Crystal; Symmetry; System; Functional; Remark; Result; experiment
orthorhombic Mn5Fe; #38; -; TM; -; computed band gap 0.00 eV; -
monoclinic Sr2Fe2CP2; #12; -; MS-B86bl; -; density of states within about 0.2 eV of the Fermi level 0.527 states/eV per atom; -
SrGeCl6; Fm-3m; -; PBEsol+D3(BJ)-ATM; without LO-TO splitting; highest zone-center phonon frequency 346 cm⁻¹; -
orthorhombic HIrS2; #31; -; LDA; doubtful: it includes the strain energy of another functional's geometry; formation energy -0.43 eV per atom; -
monoclinic Te3Se4; #12; at p = 3 GPa; r2SCAN+D3(BJ); -; "longest distance from Se to its first shell of neighbours 2.860 Å; change in volume -8.881 %"; -
rhombohedral In6AlSb7; #160; uniaxial [0001] strain of -2%; r²SCAN; -; "energy relative to the unstrained cell 3.349 meV/atom; uniaxial stress, positive in tension -1.533 GPa"; -
CdSn4S2Te3; I4/mmm; -; BEEF-vdW; -; density of states within about 0.2 eV of the Fermi level 0.247 states/eV per atom; -
monoclinic C14H8Se2; #14; -; HSE06+D3(BJ); -; volume 11.4 Å³ per atom; volume 12.07 Å³/atom (298 K, diffraction)
rhombohedral Sc3Fe2Ru6Ni; #166; in the Sc3Fe2Co6Ni lattice; PBEsol; -; "density of states within about 0.4 eV of the Fermi level 0.949 states/eV per atom; spin polarisation near the Fermi level -16.35 %; largest spin moment on one atom 1.424 μB"; -
orthorhombic SbInO3; #62; -; SevenNet-l3i5 (machine-learned potential); -; "shear modulus (Hill average) 46.01 GPa; Young's modulus (Hill average) 121.2 GPa; Poisson's ratio (Hill average) 0.317; longitudinal speed of sound in a polycrystal 5.024 km/s; transverse speed of sound in a polycrystal 2.603 km/s; elastic Debye temperature 360.6 K"; -
monoclinic WHfSiGe3; #5; -; MS0; -; density of states within about 0.2 eV of the Fermi level 0.243 states/eV per atom; -
hexagonal Mn3Si; #194; -; SCAN+rVV10; not the ground state; "density of states within about 0.2 eV of the Fermi level 0.616 states/eV per atom; spin polarisation near the Fermi level -35.51 %; largest spin moment on one atom 1.716 μB"; Mn3Si (Heusler type, Fm-3m): ordered moment 2 μB (for Mn, Mn I site, approximate)
L12 CoNi3; Pm-3m; -; r²SCAN; -; formation energy 0.01 eV per atom; -
monoclinic Ga4AlSb5; #8; -; LAK; doubtful: it includes the strain energy of another functional's geometry; formation energy -0.26 eV per atom; -
Mg2Sc6O; Fm-3m; -1.5% biaxial strain in the (110) plane; HSE12s; -; computed band gap 0.00 eV; -
tetragonal CoPtNi2; #123; -; PBEsol; -; "density 13.19 g/cm³; mean distance to the nearest neighbour 2.546 Å; lattice constant a 3.600 Å; lattice constant c 3.609 Å; mean distance from the Co site to its 12 nearest neighbours 2.548 Å"; -